Simulation summary

Ti3Mo3C2P4 [No. 164] by DFT-r2SCAN -> average volume per atom 13.3 Å³/atom
cubic indium(III) nitride, -2% [111] uniaxial strain by GFN1-xTB (tight binding) -> lowest optical-branch frequency at the BZ center (negative for an imaginary mode) 427.2 1/cm
GeBi4Te7 [No. 164], biaxially strained by +3% in the (0001) plane by vdW-DF-cx -> strain energy 12.22 meV/atom, average in-plane normal stress (+ tensile, − compressive) 1.808 GPa
Pd3AuSn2 intermetallic [No. 164], +1% [1-100] uniaxial strain by PET-OMat-S (machine-learned potential) -> average volume per atom 17.9 Å³/atom
LiCoO2 (LCO) [No. 186] by DFT-PBE -> average volume per atom 8.3 Å³/atom [measured: LiCoO2 (R-3m): volume 8.06 Å³/atom (diffraction)]
Cd4As2Se [No. 187] by r2SCAN+D4 -> D(E) averaged from about 0.2 eV below to about 0.2 eV above E_F 0.067 states/eV per atom
LaYPt4Si4 (lanthanum yttrium platinum silicide) [No. 99] by DFT-r2SCAN (remark: doubtful: it includes the strain energy of another functional's geometry) -> enthalpy of formation -1.18 eV/atom
RbAu3Se2 (rubidium gold selenide) [No. 164], biaxially strained by +3.6% in the (0001) plane by DFT-PBEsol -> average volume per atom 28.5 Å³/atom [measured: unstrained RbAu3Se2 (P-3m1): volume 28.17 Å³/atom (diffraction)]
B2PN [P-4m2], -1.6% biaxial strain in the (001) plane by PBE+D3 -> lowest optical-branch frequency at the BZ center (negative for an imaginary mode) 419.3 1/cm
TiMoGe (titanium molybdenum germanide) [No. 189] by DFT-PBEsol -> average volume per atom 15.4 Å³/atom
rocksalt lanthanum nitride by PET-OMAD-S (machine-learned potential) -> average volume per atom 18.5 Å³/atom [measured: volume 18.62 Å³/atom (diffraction)]
B4 magnesia by MACE-MPA-0 (machine-learned potential) -> ΔE relative to the B1 phase 71.81 meV/atom